Calculated properties

formula  space group  case  theory  remark  result  experimental value
Ta<sub>2</sub>YSi<sub>2</sub>C  P4/mmm  -  SevenNet-l3i5 (machine-learned potential)  without LO-TO splitting  highest zone-center phonon 470 cm-1  -
BiSBr  P6<sub>3</sub>mc  constrained to the BiSeBr lattice  HSE06+D3(BJ)  -  calculated smallest direct gap 2.507 eV  BiSBr (Pnma): smallest direct gap = 2.25 eV (nanostructure, optical absorption)
AgCoSeS  Cm  -  HSE06  -  formation energy -0.39 eV/atom  -
Zr<sub>4</sub>CN<sub>3</sub>  P-3m1  -  PBEsol  -  density of states within about 0.2 eV of the Fermi level 0.269 states/eV per atom; shear modulus (Hill average) 155.2 GPa; Young's modulus (Hill average) 386.5 GPa; elastic constant C11 481.5 GPa; elastic constant C12 152.7 GPa; elastic constant C13 116.0 GPa  -
Ti3Se2S4  C2/m  at 2 GPa  LDA  -  density of states within about 0.2 eV of the Fermi level 0.260 states/eV per atom  -
ZnHg<sub>4</sub>Se<sub>2</sub>Te<sub>3</sub>  R3m  -  HSE06  -  calculated band gap 0.00 eV  -
Cu<sub>4</sub>AuZr  F-43m  (111) biaxial strain, ε<sub>∥</sub> = +1.6%, ε<sub>⊥</sub> = 0  r2SCAN  -  density of states within about 0.2 eV of the Fermi level 0.528 states/eV per atom; energy relative to the unstrained cell 8.137 meV/atom; mean in-plane stress, positive in tension 5.612 GPa  -
Bi4O4TeSe  Cmmm  -  PBEsol  -  transverse speed of sound in a polycrystal 1.957 km/s; elastic Debye temperature 243.6 K  -
BeCd3TeS3  R3m  -  PET-MAD-S 1.6 (machine-learned potential)  -  volume 24.2 Å³/atom  -
Au<sub>4</sub>Sc  I4/m  -  WC  -  calculated band gap 0.00 eV  -
hexagonal diamond Si  P63/mmc  +0.5% uniaxial strain along [0001]  HSE12  -  calculated band gap 1.25 eV  unstrained Si (4-layer polytype, P63/mmc): band gap = 1.2 eV (optical transmission)
GaInPd<sub>2</sub>  P4/mmm  -  LDA  -  formation energy -0.59 eV/atom  -
AlWMo  I4mm  -  PBEsol  -  density of states within about 0.2 eV of the Fermi level 0.767 states/eV per atom; mean Fermi velocity 3.526 10⁵ m/s; shear modulus (Hill average) 97.99 GPa; Young's modulus (Hill average) 255.2 GPa; elastic constant C11 343.4 GPa; elastic constant C12 164.0 GPa  -
CdCu<sub>2</sub>GeSe<sub>3</sub>Te  Cm  uniaxial [010] strain of +1%  PBEsol  -  energy relative to the unstrained cell 0.441 meV/atom; uniaxial stress, positive in tension 0.585 GPa  -
NbGaO<sub>4</sub>  I-4  -  PBEsol  -  volume 25.0 Å³/atom  NbGaO4 (C2): volume = 12.59 Å³/atom (diffraction)
Ni<sub>2</sub>LuYSb<sub>2</sub>  P-4m2  m/n superlattice, m = 2, n = 2  PBEsol  -  volume 20.1 Å³/atom  -
AgLaTe<sub>2</sub>  P-42<sub>1</sub>m  -  PBEsol  -  formation energy -0.94 eV/atom  -
InAl5As3Sb3  P3m1  -0.5% biaxial strain in the (11-20) plane  PBEsol  -  lowest optical phonon at the zone centre (negative if imaginary) 31.72 cm⁻¹  -
TiZr<sub>3</sub>P<sub>2</sub>Te<sub>4</sub>  Pm  -  r²SCAN+D3(BJ)  -  lowest optical phonon at the zone centre (negative if imaginary) 73.39 cm⁻¹  -
GaAl<sub>2</sub>Zn<sub>6</sub>V<sub>3</sub>  C2/m  pressure: 4 GPa  HSE06  -  calculated band gap 0.00 eV  -
Ti<sub>4</sub>SiGe<sub>3</sub>  Cm  constrained to the Sn<sub>4</sub>SiGe<sub>3</sub> lattice  r2SCAN  -  density of states within about 0.2 eV of the Fermi level 0.675 states/eV per atom; spin polarisation near the Fermi level 37.90 %; largest spin moment on one atom 0.988 μB  -
K<sub>2</sub>FCl  R-3m  -  PBEsol  without LO-TO splitting  highest zone-center phonon 198 cm-1  -
Al<sub>2</sub>FeMn  Fm-3m  -  r2SCAN  -  density of states within about 0.2 eV of the Fermi level 0.756 states/eV per atom; mean Fermi velocity 3.684 10⁵ m/s; spin polarisation near the Fermi level -60.12 %; largest spin moment on one atom 3.423 μB  -
NbNi<sub>2</sub>PO<sub>7</sub>  Cm  -  PBEsol+U  not the ground state  magnetic moment 0.36 μB/atom  -
CaNbVO6  Cm  -  r2SCAN  doubtful: the cell and its end members may not have kept one structure  energy of mixing from CaV2O6 and CaNb2O6 in the C2/m structure 14.19 meV/atom  -
In3AlPNSb2  Pm  -  r²SCAN+SOC  -  density of states within about 0.4 eV of the Fermi level 0.108 states/eV per atom  -
W<sub>2</sub>GaAlLu<sub>2</sub>O<sub>12</sub>  P-3  -  PBEsol  -  lowest optical phonon at the zone centre (negative if imaginary) 100.5 cm⁻¹; mean electronic relative permittivity 4.700; long-wavelength refractive index (mean over directions) 2.168; birefringence (extraordinary less ordinary index) -0.063  -
Mg2YSi2  P4/mmm  -  HSE06  -  formation energy -0.43 eV/atom  -
wurtzite BeS  P6<sub>3</sub>mc  pressure: 1.5 GPa  HSE06  -  calculated band gap 4.61 eV  BeS (F-43m) at ambient pressure: band gap = 5.5 eV
Zn<sub>3</sub>CdS<sub>2</sub>Te<sub>2</sub>  Pm  -  GLLB-SC  -  electron effective mass 0.14 m_e  -
GeSi<sub>3</sub>  R-3  (0001) biaxial strain, ε<sub>∥</sub> = +1%, ε<sub>⊥</sub> = 0  PET-OMAD-S (machine-learned potential)  -  energy relative to the unstrained cell 2.189 meV/atom; mean in-plane stress, positive in tension 1.836 GPa  -
GaInPAs  Pmm2  uniaxial [001] strain of -1.2%  GLLB-SC  -  calculated smallest direct gap 0.887 eV  -